Relaxed structures from a DFT study of Se on F's site in MgF2 (P42/mnm)

They can include metastable forms and reference structures, such as a clean host or a free molecule. Learned potentials proposed many of the starting structures, and made any amorphous part.

A periodic cell (F51Mg26Se, charge +5), relaxed in DD-RSH-CAM:
78
Lattice="9.2388 0 -3.0447 0 4.6194 -9.1341 4.6194 9.2388 0" pbc="T T T"
F 10.114 12.98 -10.769
F 8.332 5.443 -10.7
Mg 6.876 6.862 -10.695
F 8.287 10.089 -10.748
Mg 11.372 11.579 -10.721
F 10.368 8.233 -10.461
Mg 4.67 4.597 -9.295
Mg 9.092 4.442 -9.172
F 5.957 6.011 -9.157
F 7.827 7.735 -9.169
Mg 4.794 9.358 -9.166
F 10.474 10.614 -9.171
F 12.347 12.307 -9.179
F 7.926 12.464 -9.226
Mg 11.609 9.165 -9.122
Mg 8.777 9.328 -9.121
F 6.115 10.722 -9.125
F 2.932 7.466 -8.961
F 10.444 8.298 -7.88
F 12.86 9.839 -7.896
F 5.462 3.822 -7.658
F 0.975 3.883 -7.716
F 8.306 5.423 -7.684
F 3.372 5.455 -7.709
Se 2.065 6.582 -7.708
F 5.59 8.37 -7.686
Mg 7.042 11.728 -7.681
Mg 6.943 6.835 -7.648
Mg 11.431 11.697 -7.564
F 8.319 10.16 -7.538
F 3.568 9.871 -7.425
F 3.117 7.408 -6.628
F 3.306 3.334 -6.157
F 7.845 7.836 -6.179
F 10.659 10.612 -6.167
F 6.094 10.893 -6.21
F 7.841 3.125 -6.121
Mg 9.189 4.515 -6.139
F 1.479 5.958 -6.092
F 5.973 6.054 -6.143
Mg 5.176 9.335 -6.117
Mg 4.793 4.544 -5.969
F 10.573 5.889 -5.988
Mg 9.235 9.251 -6.041
Mg 2.396 2.426 -4.684
F 8.269 5.455 -4.686
Mg 6.958 2.23 -4.554
F 0.917 3.746 -4.646
F 3.769 5.51 -4.592
Mg 6.961 6.901 -4.611
F 5.561 8.307 -4.603
F 10.141 8.295 -4.602
F 12.978 10.078 -4.577
F 8.312 10.18 -4.618
F 10.132 3.579 -4.537
F 5.636 3.689 -4.509
Mg 11.467 6.81 -4.522
Mg 2.299 6.656 -4.313
F 1.35 1.425 -3.239
F 3.26 3.283 -3.171
Mg 9.086 4.638 -3.192
F 6.01 1.362 -3.071
F 6.024 6.057 -3.053
F 7.842 7.834 -3.115
Mg 13.62 9.02 -3.098
Mg 4.635 9.154 -3.058
Mg 9.19 9.254 -3.131
F 7.905 3.119 -3.01
Mg 4.711 4.622 -3.02
F 10.573 5.892 -2.997
F 12.416 7.613 -3.023
F 3.212 7.719 -3.01
Mg 2.321 2.343 -1.873
Mg 6.939 7.004 -1.605
F 3.597 0.934 -1.542
F 5.523 3.695 -1.482
F 3.685 5.415 -1.455
F 5.556 8.406 -1.481

A periodic cell (F51Mg26Se, net moment 1 μB), relaxed in DD-RSH-CAM with forces of up to 0.12 eV/Å left:
78
Lattice="9.2388 0 -3.0447 0 4.6194 -9.1341 4.6194 9.2388 0" pbc="T T T"
Mg 6.901 6.91 -10.655
F 8.126 5.362 -10.623
F 10.207 8.443 -10.595
F 8.311 10.139 -10.646
Mg 11.44 11.455 -10.592
F 10.103 12.937 -10.636
Mg 9.225 4.628 -9.156
F 7.835 7.817 -9.151
Mg 4.634 4.67 -9.128
Se 1.313 5.941 -9.138
F 6.005 6.072 -9.115
F 10.677 6.073 -9.062
F 3.336 7.959 -9.136
Mg 9.204 9.236 -9.111
Mg 4.681 9.304 -9.127
F 10.593 10.632 -9.065
F 6.059 10.659 -9.14
F 12.403 12.415 -9.116
F 7.792 12.534 -9.138
F 5.524 3.74 -7.612
F 8.305 5.514 -7.627
F 3.832 5.636 -7.56
Mg 6.93 6.946 -7.609
Mg 11.541 6.94 -7.564
F 10.121 8.347 -7.595
F 5.546 8.375 -7.582
F 3.704 10.131 -7.57
F 8.308 10.156 -7.614
F 12.976 10.174 -7.572
Mg 6.927 11.576 -7.623
Mg 11.541 11.555 -7.59
F 5.354 12.769 -7.58
Mg 2.515 7.153 -7.451
F 7.84 3.192 -6.065
F 3.21 3.269 -6.136
Mg 4.655 4.648 -6.084
Mg 9.204 4.615 -6.118
F 10.595 6.008 -6.121
F 6.06 6.051 -6.077
F 7.838 7.848 -6.096
Mg 9.231 9.253 -6.092
F 6.071 10.652 -6.101
F 10.602 10.671 -6.1
Mg 4.677 9.305 -6.04
F 3.285 7.928 -5.936
Mg 2.323 2.342 -4.63
Mg 6.907 2.284 -4.574
F 0.889 3.727 -4.598
F 5.57 3.745 -4.582
F 10.211 3.821 -4.63
F 8.322 5.516 -4.571
F 3.764 5.575 -4.576
Mg 11.443 6.83 -4.596
Mg 6.956 6.959 -4.571
F 10.105 8.309 -4.574
F 12.758 9.984 -4.6
F 8.354 10.168 -4.583
F 5.558 8.368 -4.534
F 3.297 3.31 -3.201
F 6.013 1.412 -3.058
F 1.461 1.468 -3.123
Mg 4.688 4.691 -3.077
F 6.082 6.033 -3.065
Mg 9.245 9.238 -3.057
F 7.874 3.155 -3.044
Mg 9.215 4.596 -3.045
F 10.553 5.969 -3.031
F 12.249 7.624 -3.03
F 3.169 7.802 -3.016
F 7.824 7.868 -3.028
Mg 13.514 8.91 -3.045
Mg 4.628 9.25 -3.017
Mg 2.516 2.529 -1.687
F 3.835 1.009 -1.574
F 5.55 3.749 -1.551
F 5.368 8.147 -1.553
F 3.712 5.512 -1.549
Mg 6.934 6.945 -1.532

A periodic cell (F51Mg26Se, charge +2, atomic moments summing to 0.7 μB), relaxed in r2SCAN:
78
Lattice="9.2388 0 -3.0447 0 4.6194 -9.1341 4.6194 9.2388 0" pbc="T T T"
Mg 6.93 6.863 -10.668
F 8.315 10.24 -10.652
Mg 11.544 11.583 -10.654
F 10.111 12.837 -10.746
F 8.406 5.514 -10.632
F 9.826 8.308 -10.634
F 1.588 5.74 -9.425
Mg 4.705 4.512 -9.268
F 3.249 7.99 -9.245
Mg 4.828 9.234 -9.213
F 10.729 10.435 -9.223
Mg 9.167 4.511 -9.077
F 5.999 5.947 -9.11
F 7.709 7.849 -9.119
Mg 9.058 9.249 -9.094
F 6.119 10.635 -9.112
F 12.351 12.438 -9.12
F 7.818 12.53 -9.144
F 10.089 8.258 -7.657
Mg 2.395 8.65 -7.651
F 5.44 3.689 -7.64
F 8.345 5.512 -7.609
Se 2.348 5.942 -7.616
Mg 6.928 6.884 -7.605
F 5.481 8.28 -7.6
F 3.724 10.076 -7.602
F 8.372 10.205 -7.57
F 13.025 10.182 -7.607
Mg 11.539 11.473 -7.59
Mg 6.976 11.582 -7.611
F 5.44 12.863 -7.604
F 7.767 3.227 -6.088
F 3.211 3.291 -6.091
Mg 9.246 4.567 -6.085
F 10.702 5.935 -6.074
F 5.989 5.975 -6.125
F 7.784 7.848 -6.107
Mg 9.25 9.173 -6.087
F 6.089 10.641 -6.119
F 10.66 10.562 -6.098
Mg 4.747 4.486 -5.975
F 3.202 8.013 -6.003
Mg 4.786 9.247 -6.005
F 1.57 5.735 -5.794
F 8.38 0.913 -4.55
Mg 6.936 2.231 -4.563
Mg 2.337 2.303 -4.582
F 3.83 5.591 -4.592
F 8.353 5.56 -4.609
Mg 11.557 6.848 -4.56
Mg 6.932 6.917 -4.576
F 10.112 8.203 -4.561
F 8.374 10.166 -4.604
F 0.828 3.579 -4.548
F 5.542 3.609 -4.498
F 10.105 3.651 -4.515
Mg 2.372 6.978 -4.475
F 5.536 8.286 -4.519
F 1.475 1.361 -3.059
F 7.774 3.185 -3.057
F 3.212 3.294 -3.109
Mg 9.05 4.622 -3.07
F 6.091 5.968 -3.057
F 7.807 7.874 -3.061
Mg 13.775 9.139 -3.072
Mg 9.226 9.228 -3.102
F 6.09 1.269 -3.042
Mg 4.659 4.633 -3.045
F 12.397 7.78 -3.038
F 3.199 7.878 -2.985
Mg 4.646 9.245 -3.023
F 10.78 5.718 -2.896
Mg 2.38 2.371 -1.625
F 5.546 3.641 -1.573
Mg 6.916 6.968 -1.551
F 3.816 0.965 -1.537
F 3.811 5.56 -1.506
F 5.448 8.232 -1.521
